## YIn₃, (111)-cut slab, about 11 Å thick, with Pb for the outermost In
GGA-PBEsol results
remark: doubtful
DOS near E_F (about ±0.2 eV): 0.473 states/eV per atom

## Janus SnSSe (#156), isolated sheet, 3 layers
HSE06@PBE results
theoretical energy gap: 1.27 eV
observed: SnSSe (alloy, P-3m1): band gap 1.59 eV (nanostructure, diffuse reflectance)

## TaSiC₂ (#160)
GGA-PBE results
formation energy from the elements: 0.06 eV/atom

## Si, neutral vacancy (VSi), 32-atom cell, from the pure elements
vdW-DF-C09 results
remark: doubtful: it includes the strain energy of another functional's geometry
energy of formation: 3.43 eV
observed: Si (Fd-3m): vacancy formation energy 3.6 eV (EPR)

## Mg₂SnSiN₄ (#5), germanium dopant on a silicon site (GeSi), 1 in 4
GGA-PBE results
remark: doubtful: it includes the strain energy of another functional's geometry
substitution energy E_sub: 2.42 eV

## ScAl₂P₃ (#187), carbon dopant on a phosphorus site (CP) (next to 6 Al), 1 in 12
GGA-PBEsol results
remark: doubtful: it includes the strain energy of another functional's geometry
substitution energy E_sub: 2.62 eV

## C (#227), (110) face, 12.6 Å film, hydrogen-capped
rSCAN results
remark: doubtful: it includes the strain energy of another functional's geometry
E_surf with the bulk solid and H₂ molecules as reference states: -0.902 J/m2

## antifluorite Na₂Te, (111) face, 8.4 Å film
GGA-PBE results
VBM depth below vacuum: 4.15 eV

## ThO₂ (#139), nitrogen dopant on an oxygen site (NO), under -2% of biaxial strain in the (001) plane, 1 in 16
SevenNet-l3i5 (machine-learned potential) results
substitution energy E_sub: 5.42 eV

## AuTl₂ (#140), (101) face, 6.7 Å film
GGA-PBE results
DOS near E_F (about ±0.2 eV): 0.460 states/eV per atom

## YInN₂ (#164)
r²SCAN results
lattice constant a: 3.398 Å
c: 16.40 Å

## CuTe₂Cl, isolated sheet
GGA-PBE results
VBM depth below vacuum: 5.12 eV

## GaAl₃O₆ (#146), silicon dopant on an aluminum site (SiAl) (site 3 of 3), 16.7% Si
LDA results
remark: doubtful
net μ_spin per cell: 0.438 μB
maximum spin magnetic moment on a single atom: 0.151 μB

## PbCdSe₂ (#123)
r²SCAN results
theoretical energy gap: 0.00 eV

## WRuO₄ (#65), (100) face, 6.8 Å film
GGA-PBEsol results
theoretical energy gap: 0.00 eV

## MoSSe (#6), isolated sheet, 2 layers
LAK results
remark: doubtful
VBM depth below vacuum: 5.45 eV

## SiGeO4 (C2221)
GGA-PBEsol results
E_mix (ref. SiO₂ and GeO₂, both P41212): 13.58 meV/atom

## cotunnite-type CaH2 (Pnma), (010) surface, 7.1 Å film
r²SCAN+D3(BJ) results
electron affinity χ: 0.97 eV

## Si₂CGe (#156), (112̄0) face, 6.8 Å film
GGA-PBEsol results
remark: doubtful: the gap is so narrow that the bands may be crossed or inverted
theoretical energy gap: 0.09 eV

## BaPbH6 (R-3m)
WC results
remark: doubtful
DOS near E_F (about ±0.2 eV): 0.032 states/eV per atom

## GeSi₃ (#160), (112̄0) face, 9.7 Å film, hydrogen-capped
r²SCAN results
VBM depth below vacuum: 4.73 eV

## ZrTi₃N₄ (#12)
GFN1-xTB (tight binding) results
V/N: 9.5 Å³ per atom

## GaAl2 (C2/m), (100) surface, 21.0 Å film
GGA-PBEsol results
specific surface energy: 0.76 J/m2

## LiAgSe (P21)
PET-OMat-S (machine-learned potential) results
wavenumber of the lowest-lying optical phonon at the Brillouin zone centre (negative if imaginary): 20.28 cm⁻¹

## Cd₄Hg₄SSeTe₆ (#25)
MACE-MPA-0+D3(BJ) (machine-learned potential) results
formation energy from the elements: -0.26 eV/atom

## NiAg₃ (#123)
GGA-PBEsol results
average electron speed at the Fermi level: 5.421 10⁵ m/s

## LaYGeI₂ (#160), isolated sheet, 2 layers
r²SCAN+rVV10 results
remark: doubtful
VBM depth below vacuum: 4.58 eV

## Zn₂SSe (#156), (112̄0) face, 5.9 Å film
GGA-PBE results
theoretical energy gap: 2.45 eV

## Sc₄AlN₅ (#12), (100) face, 13.5 Å film
PET-OMAD-S (machine-learned potential) results
specific surface energy: 3.42 J/m2

## W₄SSe₇ (#156), neutral missing tungsten atom (VW) (site 2 of 4), 36-atom cell, from the pure elements
PET-OMat-S+D3(BJ) (machine-learned potential) results
energy of formation: 4.28 eV

## Ni, (111) face, 6.0 Å film
PW91 results
DOS near E_F (about ±0.2 eV): 1.960 states/eV per atom
DOS spin polarization near E_F: -82.95 %
maximum spin magnetic moment on a single atom: 0.683 μB

## CoB (#62)
GGA-PBEsol results
remark: doubtful: the average over energy may be far from the value at the Fermi level itself, and can even change the other way
DOS near E_F (about ±0.4 eV): 0.307 states/eV per atom